Computed values

With r2SCAN with independent particles and HSE06's gap, we obtain for orthorhombic CsLuF4 (space group Cmcm) (gap: HSE06, wavelength: 589, thickness: 500) a high-frequency dielectric constant ε∞ in the independent-particle approximation of 2.07.
With r2SCAN+rVV10 with independent particles and HSE06's gap, we obtain for monoclinic K3Cu2AuAs2 (space group C2/m) a high-frequency dielectric constant ε∞ in the independent-particle approximation of 7.83, a spread in the absorption edge across light polarizations of 0.91 eV, a theoretical maximum solar cell efficiency for a film 500 nm thick of 26.9 % and an α(589 nm) of 6.75 per μm.
Calculations on antifluorite Rb2O with an independent-particle absorption spectrum (r2SCAN, shifted to HSE06's gap) yield a high-frequency dielectric constant ε∞ in the independent-particle approximation of 3.15, a static birefringence Δn (IPA) of 0.000, an independent-particle refractive index in the long-wavelength limit of 1.78, an Abbe's number of 12.9, a spread in the absorption edge across light polarizations of 0.00 eV and a calculated absorption onset relative to the band gap of 0.68 eV.
With r2SCAN+rVV10 with independent particles and HSE06's gap, we obtain for hexagonal AlSeF (space group P-6m2) a high-frequency dielectric constant ε∞ in the independent-particle approximation of 3.96, a spread in the absorption edge across light polarizations of 0.34 eV, a theoretical maximum solar cell efficiency for a film 500 nm thick of 4.2 % and an α(589 nm) of 0.14 per μm.
Calculations on orthorhombic K2Te3 (space group Immm) (gap: HSE06, wavelength: 589, thickness: 500) with r2SCAN with independent particles and HSE06's gap yield a high-frequency dielectric constant ε∞ in the independent-particle approximation of 10.30.
With r2SCAN+rVV10 with independent particles and HSE06's gap, we obtain for monoclinic WTeO5 (space group P2_1) (gap: HSE06, wavelength: 589, thickness: 500) a high-frequency dielectric constant ε∞ in the independent-particle approximation of 4.73.
Calculations on orthorhombic SrSnSeS (space group Pmm2) (gap: own, wavelength: 589, thickness: 500) with r2SCAN with independent particles and r2SCAN+rVV10's gap yield a high-frequency dielectric constant ε∞ in the independent-particle approximation of 12.03.
With r2SCAN with independent particles and r2SCAN's gap, we obtain for cubic Ba2FeH6 (space group Fm-3m) a high-frequency dielectric constant ε∞ in the independent-particle approximation of 4.56 and a spread in the absorption edge across light polarizations of 0.00 eV.
With r2SCAN with independent particles and r2SCAN's gap, we obtain for tetragonal Li2MgGeS4 (space group I-4) (gap: own, wavelength: 589, thickness: 500) a high-frequency dielectric constant ε∞ in the independent-particle approximation of 4.56.
Calculations on rhombohedral NaInSe2 (space group R-3m) with r2SCAN+rVV10 with independent particles and HSE06's gap yield a high-frequency dielectric constant ε∞ in the independent-particle approximation of 6.64, a spread in the absorption edge across light polarizations of 0.16 eV, a theoretical maximum solar cell efficiency for a film 500 nm thick of 10.4 % and an α(589 nm) of 0.00 per μm.
Calculations on monoclinic Ba2MgMoN4 (space group P2_1) with r2SCAN with independent particles and HSE06's gap yield a high-frequency dielectric constant ε∞ in the independent-particle approximation of 5.43, an Abbe's number of 15.1, a spread in the absorption edge across light polarizations of 0.13 eV and an α(589 nm) of 0.00 per μm.
With r2SCAN with independent particles and HSE06's gap, we obtain for Li2ZrF6 (space group P-31m) (gap: HSE06, wavelength: 410, thickness: 500) a high-frequency dielectric constant ε∞ in the independent-particle approximation of 2.25.
With r2SCAN+rVV10 with independent particles and HSE06's gap, we obtain for Cs2TeI2Cl4 (space group I4/mmm) a high-frequency dielectric constant ε∞ in the independent-particle approximation of 4.96, a spread in the absorption edge across light polarizations of 0.01 eV, a theoretical maximum solar cell efficiency for a film 500 nm thick of 11.8 % and an α(589 nm) of 0.00 per μm.
With r2SCAN with independent particles and HSE06's gap, we obtain for monoclinic LiTeF5 (space group C2) (gap: HSE06, wavelength: 532, thickness: 500) a high-frequency dielectric constant ε∞ in the independent-particle approximation of 2.49.
Calculations on Rb2AgAs (space group Cmcm) with r2SCAN+rVV10 with independent particles and r2SCAN+rVV10's gap yield a high-frequency dielectric constant ε∞ in the independent-particle approximation of 6.97 and a spread in the absorption edge across light polarizations of 0.32 eV.
With r2SCAN with independent particles and HSE06's gap, we obtain for monoclinic SnS (space group P2_1/m) (gap: HSE06, wavelength: 589, thickness: 500) a high-frequency dielectric constant ε∞ in the independent-particle approximation of 15.06. Experimentally, SnS (Pnma) has an electronic permittivity of 19 (single crystal, along b, 300 K, oscillator fit to polarised far-infrared reflectivity).
With an independent-particle absorption spectrum (r2SCAN, shifted to HSE06's gap), we obtain for rhombohedral InSiTe3 (space group R-3) a high-frequency dielectric constant ε∞ in the independent-particle approximation of 11.57, a spread in the absorption edge across light polarizations of 0.06 eV and a calculated absorption onset relative to the band gap of 0.19 eV.
With r2SCAN with independent particles and HSE06's gap, we obtain for orthorhombic MgTe2O5 (space group Pbcn) a high-frequency dielectric constant ε∞ in the independent-particle approximation of 4.21, an Abbe's number of 20.0, a spread in the absorption edge across light polarizations of 0.24 eV and an α(589 nm) of 0.00 per μm.
With r2SCAN+rVV10 with independent particles and HSE06's gap, we obtain for orthorhombic SrPtS (space group Pnma) (gap: HSE06, wavelength: 589, thickness: 500) a high-frequency dielectric constant ε∞ in the independent-particle approximation of 10.24.
Calculations on orthorhombic InF (space group Pbcm) with r2SCAN with independent particles and HSE06's gap yield a high-frequency dielectric constant ε∞ in the independent-particle approximation of 6.77, a spread in the absorption edge across light polarizations of 0.14 eV, a theoretical maximum solar cell efficiency for a film 500 nm thick of 6.7 % and an α(589 nm) of 0.13 per μm.
Calculations on tetragonal NaCa4Ta3S12 (space group I-42d) with r2SCAN with independent particles and HSE06's gap yield a high-frequency dielectric constant ε∞ in the independent-particle approximation of 4.95, an Abbe's number of 10.8, a spread in the absorption edge across light polarizations of 0.07 eV, a theoretical maximum solar cell efficiency for a film 500 nm thick of 2.1 % and an α(589 nm) of 0.00 per μm.
With an independent-particle absorption spectrum (r2SCAN+D4, shifted to HSE06's gap), we obtain for triclinic NbOBr2 (space group P-1) a high-frequency dielectric constant ε∞ in the independent-particle approximation of 5.53 and a calculated absorption onset relative to the band gap of 0.31 eV.
Calculations on triclinic SiBr2Cl4 (space group P1) (gap: HSE06, wavelength: 360, thickness: 500) with r2SCAN+rVV10 with independent particles and HSE06's gap yield a high-frequency dielectric constant ε∞ in the independent-particle approximation of 3.66.
With r2SCAN+rVV10 with independent particles and HSE06's gap, we obtain for monoclinic LiBeCl3 (space group C2/m) (gap: HSE06, wavelength: 589, thickness: 500) a high-frequency dielectric constant ε∞ in the independent-particle approximation of 2.90.